sinoite (Si2N2O), (010) slab, slab thickness = 5.5 Å
functional: DFT (r2SCAN)
calculated direct band gap: 3.313 eV

GeSiO4 in Cmmm
functional: HSE06@PBE
calculated direct band gap: 5.047 eV

SnSi5C6 in P3m1, neutral carbon on the silicon site (C_{Si}) (site 4 of 5), 48-atom cell, chemical potentials of the pure elements
functional: PBE+D3
remark: doubtful: it includes the strain energy of another functional's geometry
defect formation enthalpy ΔHf: 4.12 eV

Ga2SeS in Pmn21, (100) surface, 5.6 Å film
functional: HSE06@PBE
calculated bandgap energy: 0.98 eV

Cd4HgZn3Te8 in C2
functional: PET-OMat-S (machine-learned potential)
E_form: -0.42 eV atom⁻¹

ZnTa2O6 in C2
functional: DFT (PBEsol)
cell parameter a: 9.928 Å
unit-cell edge length b: 3.853 Å
cell parameter along the c axis: 6.284 Å
density ρ: 7.800 g cm⁻³
average nearest-neighbour interatomic distance: 1.884 Å
β (conventional cell): 112.0 degrees

As in Cmce, sheet, 4 layers
functional: DFT (LDA)
mean density of states in a window of roughly ±0.2 eV centred on EF: 0.069 states/eV per atom

NbTaPdS6 in Cm, ultrathin sheet, layer count 1
functional: r2SCAN+rVV10
remark: doubtful: it includes the strain energy of another functional's geometry
E_form: -0.95 eV atom⁻¹

Sc2AsP in P4/mmm
functional: PET-OMat-S (machine-learned potential)
V/N: 19.8 Å^3/atom

Na2CdPb in F-43m, (110) surface, 8.0 Å film
functional: DFT (LDA)
E_vac − EF: 2.82 eV

NbAgO3 in P4/mbm
functional: GW (G0W0@PBE)
calculated bandgap energy: 1.86 eV
expt.: NbAgO3 (Pbcm): band gap 2.8 eV (polycrystal, UV-vis absorption)

PdPtSi in I-4m2, (100) slab, slab thickness = 10.1 Å
functional: DFT (PBEsol)
specific surface energy: 1.49 J/m²

TiSi in Cmmm, (100) slab, slab thickness = 7.2 Å
functional: SevenNet-l3i5 (machine-learned potential)
specific surface energy: 1.40 J/m²

bcc Fe in Im-3m, (110) surface, 11.9 Å film
functional: RPBE
mean density of states in a window of roughly ±0.2 eV centred on EF: 1.048 states/eV per atom
spin polarization around the Fermi energy: 22.61 %
maximum local spin moment: 2.523 Bohr magnetons

N-phase NbNaO3, (11-20) slab, slab thickness = 5.5 Å
functional: DFT (LDA)
ionization potential: 5.93 eV

alpha-MoSi2 in I4/mmm, (001) surface, 7.9 Å film
functional: WC
remark: doubtful: it includes the strain energy of another functional's geometry
specific surface energy: 2.47 J/m²